Calculated properties

crystal & symmetry & theory & result & measured \\
\hline
rhombohedral BiO3Rb2Tl & R3m & HSE06 hybrid DFT & calculated Eg (direct) 2.38 eV & - \\
tetragonal BrCl2Li7O2 & I4/mmm & r²SCAN, of the electrons alone, at long wavelengths & refractive index 1.744; n_max − n_min 0.009 & - \\
cubic Al4DyLa & F-43m & r2SCAN meta-GGA & atomic volume 21.2 A^3/atom & - \\
α-BeCl2 & Ibam & r²SCAN+rVV10 & atomic volume 21.7 A^3/atom & volume 22.58 Å³/atom (diffraction) \\
tetragonal Ni2Si2Zr & I4/mmm & r2SCAN meta-GGA & width of the spectral range with hyperbolic behavior 0.00 eV; CIELAB chroma C*ab 4; L* 72; a* (+ red, − green) 3; b* (yellowness/blueness) 2; minimum ħω_p over polarizations 4.67 eV & - \\
rhombohedral ordered PbTe0.5Se0.5 & R-3m & HSE06+D3 & ΔHf -0.52 eV atom⁻¹ & - \\
cubic CdNa2Pb & F-43m & DFT (PBEsol) & Allen–Dynes logarithmic average frequency 7.1 meV; λ⟨ω²⟩ 19 meV² & - \\
tetragonal CuPt & P4/mmm & r2SCAN meta-GGA & density 15.93 g/cm^3; decomposition energy (negative if stable) 31 meV atom⁻¹; cohesive energy 4.94 eV atom⁻¹; density of states at the Fermi level 0.79 per eV per atom & CuPt (rhombohedral mineral, R-3m): density 15.63 g/cm³ (calculated from X-ray cell) \\
Hf3CBi & Cmcm & r2SCAN meta-GGA & width of the spectral range with hyperbolic behavior 0.00 eV; CIELAB chroma C*ab 7; L* 73; a* (+ red, − green) 3; b* (yellowness/blueness) 6; minimum ħω_p over polarizations 2.68 eV & - \\
TaBeB & P-6m2 & r2SCAN meta-GGA & minimum over directions of the r2SCAN phonon-limited resistivity ρ at 300 K 13.49 uOhm cm; ρ_max/ρ_min over crystal directions in r2SCAN 1.21; r2SCAN electron-phonon resistivity at 77 K in the Ziman approximation 1.63 uOhm cm; temperature coefficient of the phonon-limited resistivity at 300 K 0.47 % per K; Drude mean free time of electrons at 300 K from the r2SCAN functional 111.6 fs; plasma energy ħω_p (r2SCAN) 1.70 eV & - \\
tetragonal BGaMo & I41/amd & r2SCAN meta-GGA & ΔHf -0.31 eV atom⁻¹ & - \\
trigonal La4PSe2Si2 & P-3m1 & DFT (PBEsol) & magnetization M 0.00 μB per atom & - \\
Rb2SiF6 & Fm-3m & G0W0 with spin-orbit coupling & calculated bandgap 12.66 eV & - \\
hexagonal B6Mg2Ti & P6/mmm & r2SCAN meta-GGA & minimum over directions of the r2SCAN phonon-limited resistivity ρ at 300 K 8.34 uOhm cm; ρ_max/ρ_min over crystal directions in r2SCAN 1.69; r2SCAN electron-phonon resistivity at 77 K in the Ziman approximation 0.17 uOhm cm; temperature coefficient of the phonon-limited resistivity at 300 K 0.615 % per K; Drude mean free time of electrons at 300 K from the r2SCAN functional 19.9 fs; plasma energy ħω_p (r2SCAN) 5.04 eV & - \\
D022 NbPd3 & I4/mmm & r2SCAN meta-GGA & ΔHf -0.44 eV atom⁻¹ & - \\
trigonal KLuMo2O8 (potassium lutetium double molybdate) & P-3m1 & r2SCAN meta-GGA & atomic volume 18.3 A^3/atom & KLuMo2O8 (Pbcn): volume 14.95 Å³/atom (100 K, diffraction) \\
monoclinic S5Sc4Tb & C2/m & isotropic Eliashberg theory in r²SCAN & superconducting Tc within the isotropic approximation to Eliashberg theory 7.1 K & - \\
ThCr2Si2-type As2BaNi2 & - & r2SCAN meta-GGA & average interband ε2 from 800 to 2500 nm 16.0; mean absorption cross section per unit volume of a small sphere in water at wavelengths from 700 to 1350 nm 12.9 μm² per μm³; mean absorption cross section per unit volume of a small sphere in water at wavelengths from 400 to 700 nm 24.1 μm² per μm³ & - \\
monoclinic Ca2GeO6Ti & P21/m & HSE06 hybrid DFT & calculated Eg (direct) 4.58 eV & - \\
K3Y(BO3)2 & Pnnm & r2SCAN meta-GGA & ΔHf -2.70 eV atom⁻¹ & - \\
rock-salt SnSe & Fm-3m & r²SCAN+rVV10 & density 6.13 g/cm^3; cohesive energy 3.52 eV atom⁻¹; density of states at the Fermi level 0.013 per eV per atom & SnSe (Pnma): density 6.17 g/cm³ (273 K), cohesive energy 619 kJ/mol, or 3.21 eV per atom (heats of formation) \\
tetragonal Cl2O2Sr2Zn & I4/mmm & r2SCAN meta-GGA & ε∞ (r2SCAN) 3.54 & - \\
orthorhombic SbSeI (antimony selenide iodide) & Pnma & an optimally tuned hybrid (PBE-based) & tuned short-range Fock exchange fraction α 32.8 %; ⟨r²⟩ − ⟨r⟩² of the Wannier function used for tuning 2.94 Å² & - \\
rhombohedral OsRe3SiV3 & R-3m & r2SCAN meta-GGA & atomic volume 13.5 A^3/atom & - \\